Calculated properties

| formula | space group | case | functional | remark | volume [Å³/atom] | measured |
|---|---|---|---|---|---|---|
| As2Ga3P | P3m1, #156 | P3m1 order with 33% unlike pairs | PET-MAD-S 1.6+D3(BJ) (machine-learned potential) | - | 21.6 | - |
| potassium scandium tetrafluoride | I-4m2, #119 | - | DFT-LDA | - | 15.0 | KScF4 (C2/m): volume = 16.71 Å³/atom (293 K, diffraction) |
| t-tellurium | - | - | PBE+D3(BJ) | - | 32.0 | volume = 33.77 Å³/atom (diffraction) |
| ordered Cd0.75Hg0.25S | P3m1, #156 | - | DFT (r2SCAN) | - | 25.6 | - |
| Cr3O | P-31c, #163 | +1.2% uniaxial strain along [0001] | DFT (PBEsol) | - | 10.0 | - |
| SiGeO4 | P1 | - | DFT (r2SCAN) | - | 18.0 | - |
| Ni2PbV | Fm-3m, #225 | - | PET-OMat-S (machine-learned potential) | - | 14.5 | - |
| rock salt vanadium(III) nitride | Fm-3m, #225 | - | DFT (PBEsol) | - | 8.5 | volume = 8.79 Å³/atom (diffraction) |
| MnPd | R-3m, #166 | - | PET-OMat-S (machine-learned potential) | not the ground state | 15.1 | MnPd (P4/mmm): volume = 14.84 Å³/atom (diffraction) |
| BaClGe2Hf | Cc, #9 | -1.2% uniaxial strain along [100] | DFT (PBE) | - | 27.4 | - |
| ScCdInO4 | R3m | at 5 GPa | DFT-LDA | - | 12.8 | - |
| α-quartz SiO2 | P3221 | +0.75% uniaxial strain along [0001] | DFT (PBEsol) | - | 13.0 | unstrained SiO2 (P3221): volume = 12.56 Å³/atom (diffraction) |
| Co4GeSi3 | R3 | +1% uniaxial strain along [0001] | GFN1-xTB (tight binding) | - | 11.6 | - |
| nitratine (nitrate of soda) | - | - | PET-OMAD-S+D3(BJ) (machine-learned potential) | - | 12.1 | volume = 12.48 Å³/atom (293 K, diffraction) |
| Al2InGaO6 | P-6m2 | - | MACE-MPA-0 (machine-learned potential) | - | 11.2 | - |
| CHfSi2Te8 | P3m1, #156 | - | rev-vdW-DF2 | - | 56.4 | - |
| rock salt lithium bromide | Fm-3m, #225 | at 5 GPa | PET-OMAD-S (machine-learned potential) | - | 17.4 | LiBr (Fm-3m) at ambient pressure: volume = 20.81 Å³/atom (diffraction) |
| rock salt hafnium(IV) carbide | Fm-3m, #225 | - | DFT (r2SCAN) | - | 12.4 | - |
| Ag2AsBiSr2 | P-6m2, #187 | - | PET-MAD-S 1.6 (machine-learned potential) | - | 27.5 | - |
| CGeSnTa | P3m1, #156 | - | PET-MAD-S 1.6 (machine-learned potential) | - | 18.9 | - |
| ordered Sn0.25Ge0.75S0.25Se0.75 | Pmm2, #25 | -0.75% uniaxial strain along [001] | PET-OMat-S (machine-learned potential) | - | 24.1 | - |
| InPbSi | P63/mmc | at 0.5 GPa | SCAN | - | 24.0 | - |
| Co2Ni2RuSi10 | R-3m, #166 | +2% biaxial strain in the (0001) plane | SevenNet-l3i5 (machine-learned potential) | - | 13.6 | - |
| CoFe2Ni | Pmma, #51 | +2% biaxial strain in the (010) plane | MEAM (force field) | doubtful: it relaxed to a cell whose proportions differ from the given one's by over 8% | 11.7 | - |
| As2Na3Sc | Cmmm, #65 | at 8 GPa | PET-MAD-S 1.6 (machine-learned potential) | doubtful: it relaxed to a cell whose proportions differ from the given one's by over 8% | 24.4 | - |
| ZrWC2 | P-6m2 | -1.2% biaxial strain in the (0001) plane | DFT (r2SCAN) | - | 11.5 | - |
| GaNi2Zn | Pmm2, #25 | - | DFT (PBE) | - | 12.3 | - |
| B4N3P | P-6m2, #187 | - | GFN1-xTB (tight binding) | doubtful: it relaxed to a cell whose proportions differ from the given one's by over 8% | 10.5 | - |
| Ba2O9SrTi3 | P4mm, #99 | -1.6% biaxial strain in the (001) plane | DFT (PBE) | - | 13.0 | - |
| pseudobrookite iron(III) titanate | - | -1.5% biaxial strain in the (100) plane | CHGNet 0.3.0 (machine-learned potential) | - | 11.6 | unstrained Fe2TiO5 (Cmcm): volume = 11.32 Å³/atom (diffraction) |
| barium nickel tetrafluoride | Cmc2_1, #36 | +1.5% uniaxial strain along [100] | PET-OMat-S (machine-learned potential) | - | 15.4 | unstrained BaNiF4 (Cmc21): volume = 14.59 Å³/atom (296 K, diffraction) |
| AlBi3Sc2 | P-6m2, #187 | - | DFT-LDA | - | 26.1 | - |